Computed values

formula & space group & system & functional & remark & result & measured \\
\hline
spinel GeFe2O4 & - & neutral Ge vacancy defect (Vac(Ge)), 28-atom simulation cell & PBEsol & - & spin polarisation near the Fermi level -39.07 %; largest spin moment on one atom 3.647 μB & - \\
CoAgAl2 & #99 & (110) face, 9.0 Å thick layer & PBEsol & doubtful & spin polarisation near the Fermi level -26.41 % & - \\
MgMnGe & P4/nmm & (001) surface, 12.9 Å film & PBEsol & doubtful & spin polarisation near the Fermi level -34.93 % & - \\
Mg4CoO5 & #166 & O-site N (N(O)) (site 1 of 3), 6.67% N substitution & PBEsol & doubtful & spin polarisation near the Fermi level -39.23 % & - \\
B2 cobalt aluminide & - & neutral Al-on-Co antisite defect (Al(Co)), 32-atom simulation cell & PBE & - & spin polarisation near the Fermi level 6.07 %; largest spin moment on one atom 0.099 μB & - \\
antifluorite potassium hexabromoosmate & - & - & PBEsol & - & spin polarisation near the Fermi level -61.99 %; largest spin moment on one atom 1.287 μB & - \\
TiMoN2 & P3m1 & O substituting for N (site 2 of 4), 6.25% O & r²SCAN & - & spin polarisation near the Fermi level -10.07 % & - \\
L12 Fe3Ga & - & (111) face, 6.3 Å thick layer & PBE & doubtful & spin polarisation near the Fermi level -63.86 % & - \\
FeIr3 & Pm-3m & neutral N interstitial, 32-atom cell & PBEsol & - & spin polarisation near the Fermi level 2.96 % & - \\
Ni3Fe & - & (111) film, approx. thickness 8 Å, Pd instead of the outermost Ni & revPBE & doubtful & spin polarisation near the Fermi level -48.13 % & - \\
CoAg & P-6m2 & (11-20) surface, 6.8 Å film & PBE & - & spin polarisation near the Fermi level -66.39 %; largest spin moment on one atom 1.810 μB & - \\
CoPt & - & (110) film, approx. thickness 11 Å, Al instead of the outermost Pt & PBEsol & doubtful & spin polarisation near the Fermi level -69.51 % & - \\
Heusler TiCo2Sn & #225 & - & PBEsol & doubtful: the average over energy may be far from the value at the Fermi level itself, and can even change the other way & spin polarisation near the Fermi level 36.35 % & - \\
CsCl-type HfCo & - & (110) face, 8.9 Å thick layer & PBE & doubtful & spin polarisation near the Fermi level 12.90 % & - \\
MnFeNi2 & #119 & (100) face, 3.5 Å thick layer & PBEsol & not the ground state & spin polarisation near the Fermi level -61.56 %; largest spin moment on one atom 3.737 μB & - \\
tetragonal molybdenum dioxide & - & - & PBEsol & - & spin polarisation near the Fermi level 31.55 %; largest spin moment on one atom 1.651 μB & - \\
MoVSeTe3 & P3m1 & P substituting for Te (site 1 of 3), 1 in 12 & r2SCAN+D3(BJ) & - & spin polarisation near the Fermi level 21.63 %; net spin moment of the cell 4.123 μB; largest spin moment on one atom 1.231 μB & - \\
CoFe & - & (100) film, approx. thickness 8 Å, Pt instead of the outermost Fe & r²SCAN & doubtful & spin polarisation near the Fermi level -65.32 % & - \\
VSnS4 & - & sheet & LDA & - & spin polarisation near the Fermi level 24.92 %; largest spin moment on one atom 0.439 μB & - \\
CoNi & R-3m & (11-20) surface, 6.1 Å film & r2SCAN+rVV10 & doubtful & spin polarisation near the Fermi level -74.62 % & - \\
NiFe & #166 & (11-20) face, 3.7 Å thick layer & PBEsol & - & spin polarisation near the Fermi level -66.68 %; largest spin moment on one atom 2.870 μB & - \\
MgCu2O3 & #59 & - & PBE & doubtful & spin polarisation near the Fermi level 5.17 % & - \\
ThCo2Si2 & #139 & Si-site Ga (Ga(Si)), 1-in-10 replacement & r²SCAN & doubtful: the average over energy may be far from the value at the Fermi level itself, and can even change the other way & spin polarisation near the Fermi level 23.33 % & - \\
Fe2CoNi2 & Cm & - & rev-vdW-DF2 & - & spin polarisation near the Fermi level -52.61 %; largest spin moment on one atom 2.600 μB & - \\
CrCo3O8 & R-3m & sheet, 2 layers & LDA & doubtful: differences from other cells or methods may come from unequal k-meshes, smearings or other settings & spin polarisation near the Fermi level -11.71 % & - \\
Fe2CoAu & Pmmm & (110) surface, 4.3 Å film & LDA & doubtful & spin polarisation near the Fermi level -70.12 % & - \\
NiAg & P-6m2 & (11-20) surface, 5.4 Å film & r²SCAN & - & spin polarisation near the Fermi level -55.11 % & - \\
L10 NiPt & #123 & - & PBEsol & - & spin polarisation near the Fermi level -36.89 %; shear modulus (Hill average) 106.4 GPa; Young's modulus (Hill average) 279.7 GPa; largest spin moment on one atom 0.729 μB & Ni0.5Pt0.5 (alloy, Fm-3m): ordered moment 0.28 μB (for Ni, magnetic diffuse neutron scattering) \\
SrCo2P2 & #139 & neutral Co vacancy defect (Vac(Co)), 25-atom simulation cell & PBE & - & spin polarisation near the Fermi level 6.42 %; net spin moment of the cell 1.381 μB; largest spin moment on one atom 0.266 μB & - \\
HfFeGe & P-62m & - & LDA & doubtful & spin polarisation near the Fermi level -5.26 %; largest spin moment on one atom 0.212 μB & - \\
nickel oxide & #225 & - & PBE & not the ground state & spin polarisation near the Fermi level 8.39 %; largest spin moment on one atom 1.450 μB & ordered moment 2 μB (rock salt, for Ni) \\
Fe2Co3Ga & P4/mmm & (110) surface, 6.0 Å film & PBEsol & - & spin polarisation near the Fermi level -47.63 %; largest spin moment on one atom 2.772 μB & - \\